Calculated properties

G₀W₀@r2SCAN predicts that SmTmO3 in Pnma (remark: 4f levels left out) has a theoretical band gap by G0W0 of 7.07 eV.
PBEsol gives the (311) surface plane of TaZn3 in Pm-3m a work function of 4.2 eV.
r²SCAN gives LiSr8 in I4/mmm a largest atomic moment of 0.05 μB, a magnetisation of 0.00 T and a size of the spin polarisation at Fermi level of 0.00 %.
r²SCAN gives Zr3TlS in Cmcm a formation energy of -0.9 eV per atom.
r²SCAN gives TmCuAgIn in F-43m a bulk modulus of 95 GPa.
r²SCAN predicts that the (110) surface plane of NiCu8 in I4/mmm (no spin) has a surface energy of 1.8 J/m².
r2SCAN+rVV10 gives the (001) surface plane of DyAgTe2 in P-42_1m a surface energy of 0.5 J/m².
r²SCAN gives the (100) surface plane of Be2PN3 in Cmc2_1 a surface energy of 1.7 J/m².
r2SCAN+rVV10, harmonic predicts that MgB12 in Fm-3m has a lowest optical phonon at Γ (negative if imaginary) by r2SCAN of -263 cm⁻¹, a highest phonon at Γ without the LO shift by r2SCAN of 1119 cm⁻¹, a lowest phonon among the waves that double the cell (negative if imaginary) by r2SCAN of -265 cm⁻¹, a most imaginary phonon (negative, or 0 if there is none) by r2SCAN of -269 cm⁻¹ and a top of the phonon spectrum by r2SCAN of 1119 cm⁻¹.
HSE06 gives Sr4ZrN4 in P-1 a theoretical band gap of 1.8 eV.
r²SCAN predicts that InTaO4 in C2/c has a density of 8.48 g/cm³, an energy above competing phases of 84 meV/atom and a cohesive energy of 6.14 eV/atom.
r²SCAN predicts that URhGa in P-62m has a volume of 19 Å³ per atom.
r2SCAN+rVV10 gives L12 MnNi3 in Pm-3m a shear modulus of 104 GPa and a Young's modulus of 265 GPa.
r²SCAN predicts that the (100) surface of Co3InN in Pm-3m has an adsorption energy of whole NH3 in r2SCAN of -0.71 eV.
r2SCAN+rVV10 predicts that Sr2Mg13Zn4 in C2/m has a bulk modulus of 40 GPa.
r²SCAN gives the point defect H_i in BaPdSi in P2_13 a binding energy of one added H atom of 0.11 eV, a volume that one added H atom takes up of 3.1 Å³ and a change of the cell's net moment with one H atom added of 0.00 μB.
HSE06 gives SrCd2P2 in P-3m1 a theoretical least direct gap of 1.48 eV. As measured, SrCd2P2 (P-3m1) has a band gap of 1.29 eV (a direct gap, at 298 K, by photoluminescence, on a powder).
r²SCAN predicts that Pd15InB8 in Cm has a volume of 13 Å³ per atom.
PBEsol gives Hf5Si3N in P6_3/mcm a bulk modulus of 175 GPa.
r²SCAN predicts that Mg2TiO4 in Ima2 has a density of 3.55 g/cm³ and a cohesive energy of 5.92 eV/atom. Experimentally, Mg2TiO4 (Fd-3m) has a density of 3.52 g/cm³ (single crystal, synthetic octahedral crystals, specific gravity).
r²SCAN predicts that Sr2Ag3Sn in Pmc2_1 has a density of 6.43 g/cm³, an energy above competing phases of 34 meV/atom, a cohesive energy of 2.98 eV/atom and a states at Fermi level of 0.63 per eV per atom.
r²SCAN predicts that CsHf2(AsO4)3 in R-3c has a depth of the self-trapped hole's level of 2.42 eV and a hole self-trapping energy of 0.888 eV.
r²SCAN gives the (100) surface plane of Ba3LaO4 in C2/m a work function of 2.7 eV.
r²SCAN predicts that the (10-11) surface of BaNi2Al3 in P6/mmm (no spin) (remark: perhaps lowered by a distortion) has a surface energy of 0.7 J/m².